Computed values

formula  symmetry  functional  volume [Å³ per atom]  measured
Zn3O(SO4)2  C2/c  r2SCAN+rVV10  11.9  Zn3O(SO4)2 (P21/m): volume = 12.29 Å³/atom (diffraction)